DFT results

[DFT-r2SCAN] HfZr₃C₂N₂ (Cmmm): average DOS within approximately ±0.4 eV of the Fermi level = 0.239 states/eV per atom
[SevenNet-0 (machine-learned potential)] IrCu₂ (P3̄m1), neutral N interstitial, under -1.5% of biaxial strain in the (0001) plane ({111} on the underlying cubic axes), 27-atom cell, Cu-rich: defect formation energy = 1.68 eV
[DFT-PBEsol] Nb3CP2 (R32) (remark: doubtful): average DOS within approximately ±0.4 eV of the Fermi level = 0.604 states/eV per atom
[DFT-PBE] Li₂TaNbO₆ (R3), neutral Nb-on-Ta antisite, 40-atom cell, from the pure elements (remark: doubtful): defect formation energy = 0.54 eV
[DFT-PBEsol] GaTe, sheet: unit cell dimension a = 4.065 angstrom, lattice constant b = 23.46 angstrom, thickness t measured between outermost atomic centres = 5.454 angstrom
[DFT-PBE] R8 Si (R-3), (10-11) surface, 5.8 Å film, hydrogen-capped: electron affinity = 3.55 eV
[rev-vdW-DF2] rhombohedral GeSe, sheet, 2 layers (remark: doubtful): ionisation energy = 5.71 eV [expt.: GeSe (orthorhombic (GeS-type, Pnma)): ionisation energy = 5.47 eV (photoemission)]
[HSEsol] anti-CdCl2-type Cs₂O (R3̄m), (112̄0)-oriented surface, 10.3 Å film: theoretical minimum direct band gap = 1.757 eV [expt.: bulk Cs2O (R-3m): smallest direct gap = 2.2 eV (powder, 4.2 K, optical absorption)]
[DFT-PBE] TaSiAs (P4/nmm): average DOS within approximately ±0.4 eV of the Fermi level = 0.252 states/eV per atom
[DFT-PBE] HfTiO₄ (C2/m): theoretical bandgap energy = 2.72 eV [expt.: HfTiO4 (orthorhombic, Pbcn): optical gap = 3.42 eV (film, as deposited, indirect allowed transition, XPS Hf:Ti 0.48:0.52, optical absorption)]
[DFT-r2SCAN] ilmenite-type NiTiO₃ (remark: not the ground state): maximum local spin moment = 1.611 Bohr magnetons [expt.: ordered moment = 2.25 μB (powder, for Ni, neutron diffraction)]
[DFT-PBEsol] Cs₂BrCl (R3̄m), (112̄0)-oriented surface, 10.0 Å film: E_surf = 0.18 J m⁻²
[HSE06@PBE] Cd₂Zn₂S₃Se (P3m1): theoretical largest Eg near the Fermi energy = 1.746 eV, theoretical ε(lowest unoccupied) − ε(highest occupied) = 1.746 eV
[DFT-PBE] Tl₃AsSeS₂ (Cm): orientationally averaged effective hole mass (harmonic average) = 0.698 m_0
[revPBE] Hf3TiN4 (P-1), under +1.5% of biaxial strain in the (010) plane ({110} on the underlying cubic axes): average DOS within approximately ±0.4 eV of the Fermi level = 0.379 states/eV per atom
[PET-OMAD-S (machine-learned potential)] InGaPAs (R3m), (112̄0)-oriented surface, 6.2 Å film: E_surf = 0.61 J m⁻²
[DFT-PBEsol] VTaO₄ (Cmmm), (100)-oriented surface, 13.1 Å film: electron work function = 4.41 eV
[DFT-PBE] KLaTi₂O₆ (I4̄2m), (100)-oriented surface, 5.5 Å film (remark: doubtful: it includes the strain energy of another functional's geometry): E_surf = 0.68 J m⁻²
[DFT (LDA)] SiGeO4 (P63mc) (remark: doubtful: it includes the strain energy of another functional's geometry): formation energy from the elements = -2.42 eV per atom
[DFT-r2SCAN] β-W, (111)-oriented surface, 8.4 Å film: electron work function = 4.42 eV [expt.: W (phase not stated): work function = 4.6 eV (single crystal, (111) face, surface structurally changed by prolonged high-temperature outgassing; relative to W foil taken as 4.55 eV)]
[PET-MAD-S 1.6+D3(BJ) (machine-learned potential)] In₆AlGaP₂Sb₆ (Imm2): bulk elastic modulus = 50 GPa
[LAK] wurtzite GaN (P63mc), (10-10) surface, 11.0 Å film (remark: doubtful: it includes the strain energy of another functional's geometry): E_surf = 1.87 J m⁻²
[DFT-PBEsol] MgZnPI (P3m1), (112̄0)-oriented surface, 8.5 Å film: ⟨dNN⟩ = 2.405 angstrom, slab thickness d between the centres of the outermost atoms = 7.162 angstrom, minimum distance between any two atoms = 2.179 angstrom
[DFT-PBE] MoVS₂Se₂ (P3m1), neutral vacant Se site (next to 3 Mo), 24-atom cell: average DOS within approximately ±0.4 eV of the Fermi level = 0.367 states/eV per atom, spin polarization near EF = -18.56 %, total magnetization of the cell = 3.264 Bohr magnetons, maximum local spin moment = 0.768 Bohr magnetons